Calculated properties

PBE+D3(BJ) run on trigonal MoW2S4Se2 (P3m1), uniaxially strained by -1% along [0001] finished: hole eff. mass (directional harmonic avg.) = 0.686 m0, strain energy = 0.432 meV/atom, longitudinal stress in uniaxial tension (+) or compression (−) = -0.624 GPa
MACE-MPA-0 (machine-learned potential) run on Mn2Nb Laves phase, uniaxially strained by -1.5% along [11-20] finished: cell volume per atom = 13 Å3/atom
DFT-r2SCAN run on rock-salt NaCl (Fm-3m) finished: cell volume per atom = 22 Å3/atom [observed: volume 22.43 Å³/atom (298 K, diffraction)]
DFT-PBEsol run on BiSbTe3, ultrathin sheet finished: ionization potential (IP) = 5.1 eV
DFT-r2SCAN run on WMoCo6 (P-6m2), at 15 GPa finished: net spin moment = 0.3 μB/atom
PET-OMat-S (machine-learned potential) run on orthorhombic Fe2P (Pnma) finished: formation energy from the elements = -0.5 eV per atom [observed: Fe2P (P-62m): formation enthalpy -160.25 kJ/mol (298 K)]
SevenNet-0 (machine-learned potential) run on monoclinic NiSc3BC3 (Cm) finished: min. optical phonon freq. at Γ (imag. as negative) = 125.1 cm-1
DFT-PBEsol run on CdSnO3 (R32) (remark: doubtful) finished: hole eff. mass (directional harmonic avg.) = 1.682 m0
MACE-MPA-0 (machine-learned potential) run on B2 AlIr, 2 GPa finished: cell volume per atom = 14 Å3/atom
DFT-r2SCAN run on sarcopside-type Ni3P2O8 finished: net spin moment = 0.5 μB/atom
RPBE run on orthorhombic ScLiSTe (Pmm2) finished: calculated band gap Eg = 0.0 eV
SevenNet-l3i5+D3(BJ) (machine-learned potential) run on monoclinic Nb3Ta3Br16 (Cm), biaxial ε∥ = -0.5%, (001) plane finished: strain energy = 0.500 meV/atom, mean in-plane stress σ∥ (positive = tensile) = -0.640 GPa
LDA (VWN) run on trigonal HfSeS (P-3m1), biaxial ε∥ = +1.5%, (0001) plane (remark: doubtful: the gap is so narrow that the bands may be inverted) finished: electron effective mass m* = 0.51 m0
DFT-PBE run on Sn2ZrTiS8, sheet finished: average nearest-neighbor distance = 2.525 Å, vertical distance between the top and bottom atoms = 2.994 Å, a = 3.617 Å, lattice constant b = 12.76 Å, mean distance d_avg of the 6 nearest atoms from the Sn site = 2.585 Å
PET-OMAD-S (machine-learned potential) run on rhombohedral Sb3As (R-3m), biaxial ε∥ = +1.5%, (0001) plane finished: strain energy = 3.339 meV/atom, mean in-plane stress σ∥ (positive = tensile) = 1.249 GPa
DFT (LDA) run on TiS2 (P-3m1), +0.5% biaxial strain in the (0001) plane finished: average band velocity magnitude at EF = 3.452 10⁵ m/s, strain energy = 0.492 meV/atom, mean in-plane stress σ∥ (positive = tensile) = 0.926 GPa
MACE-MPA-0 (machine-learned potential) run on hexagonal W4TaC5 (P-6m2) finished: cell volume per atom = 10 Å3/atom
DFT-PBEsol run on R-Nb2O5 (C2/m), +2% uniaxial strain along [100] finished: largest Nb–ligand distance in the first coordination shell = 2.231 Å, average strain perpendicular to the loading direction = -0.684 %
LDA (VWN) run on monoclinic NiPd2RuSi4 (Pm), uniaxially strained by +2.4% along [100] finished: DOS near EF (about ±0.2 eV) = 0.234 states/eV per atom
SevenNet-l3i5 (machine-learned potential) run on tetragonal TiFeCu2Se4 (I-42m) finished: G_VRH = 10.97 GPa, E_Hill = 30.64 GPa, Γ-point frequency of the computational cell's topmost phonon branch = 289.0 cm-1, ν_VRH = 0.396, polycrystalline P-wave velocity = 3.544 km/s, polycrystalline shear wave velocity = 1.470 km/s
MACE-MPA-0+D3(BJ) (machine-learned potential) run on InAlO3 (Cm) finished: cell volume per atom = 12 Å3/atom
DFT-r2SCAN run on sudburyite (PdSb) finished: DOS near EF (about ±0.2 eV) = 0.437 states/eV per atom, average band velocity magnitude at EF = 8.009 10⁵ m/s
DFT-r2SCAN run on rhombohedral Zn4MgS5 (R3m), uniaxially strained by -3.6% along [11-20] finished: strain energy = 7.817 meV/atom, longitudinal stress in uniaxial tension (+) or compression (−) = -3.443 GPa
PET-OMAD-S (machine-learned potential) run on B2 ZrRu (Pm-3m), -1.2% biaxial strain in the (001) plane finished: strain energy = 5.543 meV/atom, mean in-plane stress σ∥ (positive = tensile) = -4.400 GPa